* LiNbO₂ in No. 194, +1% uniaxial strain along [11-20]: PBEsol atomic volume 9.5 Å3/atom; vs lab value: unstrained LiNbO2 (P63/mmc): volume 9.66 Å³/atom (diffraction)
* CuPd₂Sn in No. 225: r²SCAN mass density 10.66 g/cm3, mean nearest-neighbour (NN) spacing 2.714 Å, unit-cell parameter a 6.267 Å, average Cu-site bond length (8 nearest neighbors) 2.714 Å; vs lab value: CuPd2Sn (cabriite, Pmmm): density 10.73 g/cm³ (X-ray density)
* Be₂Al₂Si₂P₅N in No. 1, -3.6% uniaxial strain along [100], other dimensions held: r²SCAN (remark: without LO-TO splitting) highest optical phonon frequency at Γ 705 cm⁻¹
* MoN in No. 194, +0.75% uniaxial strain along [0001]: PBEsol ρab (phonon-limited, 300 K) 11.48 μΩ cm, 300 K lattice-scattering resistivity along c 44.08 μΩ cm, EPC constant λ 0.645, electron MFP at 300 K 5.265 nm
* Si₅CGe₄ in No. 119, at 6 GPa: r²SCAN atomic volume 17.7 Å3/atom
* ordered KNa₀.₇₅Li₀.₂₅S₀.₅Se₀.₅ in No. 42: PET-OMAD-S (machine-learned potential) vt (polycrystal) 2.340 km s⁻¹, θD^el 261.8 K
* PdNi₂Ge₄ in No. 166, +3% biaxial strain in the (0001) plane: GAM calculated band gap 0.00 eV
* ordered Mg₀.₅Cd₀.₅Sc₄Zr in No. 139, +1.6% biaxial strain in the (110) plane, other dimensions held: AM05 electronic DOS in a window of about ±0.4 eV centered on the Fermi energy 1.505 states/eV per atom